barium chloride BaCl2, (001) slab, ≈9 Å thick, Cl → Br substitution at the outermost Cl sites | HSE | electron affinity 1.47 eV
tin silicide SnSi3 in Pmn2_1, (100) surface plane, hydrogen-terminated film, 6.0 Å thick | GGA-PBEsol | electron affinity 3.43 eV
Ge2N2O(110) in Cmc2_1, film 9.8 angstroms in thickness | GGA-PBEsol | electron affinity 4.52 eV
alpha-SnSe in Pnma, sheet, 1 layer | WC (remark: doubtful: the k-points may have missed a band edge, or a crossing of bands) | electron affinity 3.47 eV [measured: SnSe (orthorhombic (GeS-type, Pnma)): electron affinity 4.03 eV ((100) face, photoemission plus optical absorption)]
BN in P-6m2, atomically thin sheet, layer count 4 | r2SCAN+rVV10 (remark: doubtful) | electron affinity 1.22 eV [measured: BN (cubic, F-43m): electron affinity -0.3 eV]
scandium indium aluminum oxide ScInAl2O6 in P-3m1, (10-10) surface plane, film 11.2 angstroms in thickness | GGA-PBEsol | electron affinity 3.88 eV
Hf2ZrS6 in C2/m, sheet, 2 layers | PBE+D3(BJ) | electron affinity 5.28 eV
GeSi2N4(010) in P2_1/m, film 7.4 angstroms in thickness | GGA-PBEsol | electron affinity 4.80 eV
cubic HgTe(110) in F-43m, film 11.8 angstroms in thickness | SCAN | electron affinity 4.70 eV [measured: HgTe (F-43m): electron affinity 5.5 eV]
barium silver sulfide BaAg2S2 in P-3m1, (10-11) surface plane, film 13.5 angstroms in thickness | GGA-PBEsol | electron affinity 3.97 eV
Sn2NBr in Pmn2_1, atomically thin sheet, layer number N = 1 | PBE+D3(BJ) | electron affinity 4.79 eV
magnesium zinc oxide Mg3Zn2O5 in Immm, (010) surface plane, film 6.4 angstroms in thickness | PBE+D3(BJ) | electron affinity 2.87 eV
lead tin selenide Pb5SnSe6 in C2/m, (010) surface plane, film 12.9 angstroms in thickness | MS2 | electron affinity 3.70 eV
rutile GeO2(001), film 5.8 angstroms in thickness | LDA | electron affinity 6.17 eV
Si2N2O in Cmc21, (010) surface, 8.3 Å film | LDA | electron affinity 3.88 eV
monoclinic HfO2 in P21/c, (010) surface, 10.3 Å film | HSE06@PBE | electron affinity 1.54 eV [measured: HfO2 (phase not stated): electron affinity 2.7 eV]